DFT results

* Pt2Cu3 (P-3m1): PET-OMAD-S (machine-learned potential) G_H 20.79 GPa, VRH Young's modulus 59.87 GPa, C11 217.2 GPa, C12 164.0 GPa, C13 103.2 GPa, C33 327.2 GPa
* ZnSe, (001) in-plane biaxial strain of +2%: DFT (PBEsol) G_H 28.46 GPa, VRH Young's modulus 73.93 GPa, strain energy 3.645 meV/atom, average of the two in-plane principal stresses (tension taken as positive) 1.427 GPa, ν_VRH 0.299 [experiment: unstrained ZnSe (F-43m): shear modulus 28.9 GPa (polycrystal, ultrasonic pulse-echo overlap); unstrained ZnSe (cubic, F-43m): Young's modulus 67.2 GPa; unstrained ZnSe (sphalerite, F-43m): Poisson's ratio 0.28 (CVD material)]
* Al3P2Sb (P3m1): DFT (PBEsol) G_H 37.20 GPa, VRH Young's modulus 95.07 GPa, C11 126.0 GPa, C12 45.33 GPa, C13 39.18 GPa, C33 143.0 GPa
* ScAu2Mg (Fm-3m): PET-OMAD-S (machine-learned potential) G_H 38.47 GPa, VRH Young's modulus 102.4 GPa, C11 132.0 GPa, C12 85.59 GPa, C44 53.98 GPa, ν_VRH 0.331
* HfSiC2 (P-4m2): PET-OMAD-S (machine-learned potential) G_H 55.88 GPa, VRH Young's modulus 151.5 GPa, C11 335.6 GPa, C12 61.53 GPa, C13 121.0 GPa, C33 299.1 GPa
* wurtzite ZnO (P63mc), -1% biaxial strain in the (0001) plane: DFT (PBEsol) G_H 38.59 GPa, VRH Young's modulus 106.8 GPa, C11 204.7 GPa, C12 130.9 GPa, C13 118.1 GPa [experiment: unstrained ZnO (P63mc): Young's modulus 123.5 GPa (ceramic, pore-free); unstrained ZnO (hexagonal, P63mc): shear modulus 45 GPa (293 K, polycrystal average from single-crystal data); unstrained ZnO (zincite, P63mc): C11 209.7 GPa (single crystal, 298 K), C12 121.1 GPa (single crystal, 298 K), C13 105.1 GPa (single crystal, 298 K)]
* rock-salt CaS, under an applied pressure of 4 GPa: PET-OMAD-S (machine-learned potential) G_H 46.25 GPa, VRH Young's modulus 115.6 GPa, C11 176.0 GPa, C12 27.51 GPa, C44 33.35 GPa, ν_VRH 0.250
* SrZnSbF (P4/nmm): DFT (PBEsol) G_H 10.48 GPa, VRH Young's modulus 29.42 GPa, C11 100.9 GPa, C12 32.50 GPa, C13 34.97 GPa, C33 61.15 GPa
* W7Ta (Pm-3): PET-OMAD-S (machine-learned potential) G_H 121.6 GPa, VRH Young's modulus 319.6 GPa, C11 521.4 GPa, C12 168.7 GPa, C44 94.50 GPa, ν_VRH 0.314
* RuAl2 (Fddd): PET-OMAD-S (machine-learned potential) G_H 96.13 GPa, VRH Young's modulus 241.6 GPa, ν_VRH 0.257, aggregate compressional wave velocity V_P 6.842 km/s, transverse acoustic velocity v_T in polycrystalline form 3.916 km/s, Debye temperature from elastic constants 541.5 K [experiment: Debye temperature 520 K (orthorhombic TiSi2 type, ceramic, from elastic constants, ultrasonic pulse echo)]
* GaAl3As4 (P-43m): DFT (PBEsol) G_H 40.05 GPa, VRH Young's modulus 101.2 GPa, C11 107.7 GPa, C12 53.25 GPa, C44 51.87 GPa
* CaC2 (I4/mmm): MACE-MPA-0 (machine-learned potential) G_H 21.59 GPa, VRH Young's modulus 58.29 GPa, C11 106.8 GPa, C12 43.10 GPa, C13 19.72 GPa, C33 219.8 GPa